Calculated properties

When Zr$_{5}$SiSb$_{3}$ (P6$_{3}$/mcm, No. 193) is calculated with r2SCAN, the net moment is 0.00 μB per atom.
We ran r2SCAN on LiTaS2 (P-6m2) and found that its volume is 16.1 Å³ per atom.
When LiBaI$_{3}$ (R-3c, No. 167) is calculated with HSE06, the calculated band gap is 4.08 eV.
When Mg5CdPb3 (P3m1) is calculated with r2SCAN, the density is 5.87 g/cm³, the energy above competing phases is 27 meV/atom, the cohesive energy is 2.13 eV/atom and the states at Fermi level is 0.08 per eV per atom.
We ran r²SCAN+rVV10 on NiGeI (P4/nmm, No. 129) and found that its volume is 21.5 Å³ per atom.
When TiVF$_{6}$ (R-3, No. 148) is calculated with r²SCAN+U, the net moment is 0.38 μB per atom.
When PdCuSn (P6$_{3}$/mmc, No. 194) is calculated with r2SCAN, the density is 9.81 g/cm³, the energy above competing phases is 159 meV/atom, the cohesive energy is 3.93 eV/atom and the states at Fermi level is 0.23 per eV per atom.
Measurements on Cu2TiIn (Fm-3m) find a volume of 15.05 Å³/atom (diffraction). We ran PBE on Heusler Cu$_{2}$TiIn (Fm-3m, No. 225) and found that its volume is 15.3 Å³ per atom.
When Ba2ReMnH6 (Fm-3m) is calculated with r2SCAN, the calculated band gap is 0.09 eV.
When Cr$_{3}$O$_{8}$ (Pnnm, No. 58) is calculated with r2SCAN, the largest atomic moment is 1.56 μB and the magnetisation is 0.00 T.
We ran HSE06 on Co$_{3}$O$_{5}$(OH) (Pmn2$_{1}$, No. 31) and found that its calculated least direct gap is 0.39 eV.
When Mo2(OH)Cl5 (Pm) is calculated with r²SCAN+rVV10, the calculated band gap is 1.87 eV.
We ran r2SCAN on KPd$_{2}$P (P4/nmm, No. 129) and found that its density is 5.06 g/cm³, its cohesive energy is 3.49 eV/atom and its states at Fermi level is 1.13 per eV per atom.
When CsMnVF6 (Imma) is calculated with r²SCAN+U, the largest altermagnetic splitting is 0.40 eV, the mean altermagnetic splitting is 0.055 eV and the lead of the best altermagnetic order over the best other is 0.0 meV per magnetic atom.
When Cr2Pu2S5 (P21/m) is calculated with r2SCAN, the net moment is 2.00 μB per atom.
We ran AFQMC on the volume (against r²SCAN) on beta-silicon carbide and found that its correction by AFQMC to the volume is 0.3 %.
We ran r²SCAN+U on Ba$_{2}$FeTiO$_{6}$ (Pmmm, No. 47) and found that its net moment is 0.40 μB per atom.
We ran r2SCAN on BaPt2As2 (I4/mmm) and found that its net moment is 0.00 μB per atom.
When Li2SrSiO4 (I-42m) is calculated with r2SCAN, the energy of formation is -2.89 eV per atom.
We ran r2SCAN on RbKO (Pnma) and found that its energy of formation is -1.07 eV per atom.
We ran r2SCAN on RbCrF$_{6}$ (R-3, No. 148) and found that its energy of formation is -2.70 eV per atom.
We ran r2SCAN on Au$_{2}$MnGa (I4/mmm, No. 139) and found that its largest atomic moment is 4.16 μB, its magnetisation is 0.00 T, its size of the spin polarisation at Fermi level is 0.0 % and its lead of parallel spins over the best other order is -9 meV per magnetic atom.
We ran r²SCAN+U+rVV10 on Co$_{2}$(PO$_{4}$)F (C2/m, No. 12) and found that its net moment is 0.00 μB per atom.
When Ba$_{2}$SrNb$_{2}$O$_{8}$ (R-3m, No. 166) is calculated with r2SCAN, the density is 5.08 g/cm³, the energy above competing phases is 65 meV/atom and the cohesive energy is 6.33 eV/atom.